Simulation summary

formula  space group  method  bulk modulus [GPa]  observed
Pd3Fe  C2/m  EAM (force field)  195  Pd3Fe (atomically ordered cubic (Cu3Au type), Pm-3m): bulk modulus = 188 GPa (single crystal, high-pressure single-crystal neutron diffraction)